CuAlSnSe4 (space group I-4) by EV93 → median photon energy of the optical transitions 4.671 eV
Ba2O5Sc2 (space group Pbam), at 8 GPa by r²SCAN → median photon energy of the optical transitions 8.967 eV
KCN (potassium cyanide) (space group Cc), at 0.5 GPa by mTASK → median photon energy of the optical transitions 14.13 eV
KN2Ta (space group Fd-3m) by TASK → median photon energy of the optical transitions 5.855 eV
As3WY (space group P21/m), -1% biaxial strain in the (001) plane by MVS → median photon energy of the optical transitions 1.438 eV
As4Mg2SiSn (space group I-4), +2% biaxial strain in the (100) plane by mTASK → median photon energy of the optical transitions 5.342 eV
AlAu2InSSe3 (space group P1) by TASK → median photon energy of the optical transitions 6.171 eV
CaO3Sb (space group R-3), on the lattice of CaBiO3 by HSE06+BSE → median photon energy of the optical transitions 5.492 eV
post-perovskite magnesium metagermanate, -2% biaxial strain in the (100) plane by PBEsol → median photon energy of the optical transitions 10.59 eV, E(ε) − E(0) 11.47 meV/atom, average in-plane stress (σxx + σyy)/2 (tensile > 0) -10.02 GPa
α-germanium(II) sulfide, +3.6% shear strain between [010] and [001] by LDA → median photon energy of the optical transitions 3.803 eV, harmonic mean of the directional hole effective masses 1.119 mₑ [measured: unstrained GeS (orthorhombic layered, Pnma): hole mass 2.44 m_e (along c, 77 K, ARPES)]
AlAsSSi (space group P3m1) by LDA → median photon energy of the optical transitions 4.542 eV
Al2As3In4Sb3 (space group P-4m2), +2.4% biaxial strain in the (001) plane, other dimensions held by r²SCAN → median photon energy of the optical transitions 3.408 eV, E(ε) − E(0) 12.29 meV/atom, average in-plane stress (σxx + σyy)/2 (tensile > 0) 2.627 GPa
AlBi2IS4 (space group C2/m), +2% biaxial strain in the (001) plane, other dimensions held by r²SCAN → median photon energy of the optical transitions 4.225 eV, E(ε) − E(0) 6.069 meV/atom, average in-plane stress (σxx + σyy)/2 (tensile > 0) 1.824 GPa
Au2CdGeS4 (space group Pmn21), on the lattice of Ag2CdGeS4 by PBEsol → median photon energy of the optical transitions 4.298 eV
Kr (krypton) (space group Fm-3m), at 2 GPa by BEEF-vdW → median photon energy of the optical transitions 12.77 eV
cubic antiperovskite Ca3GeO (space group Pm-3m), at 1 GPa by LAK → median photon energy of the optical transitions 2.399 eV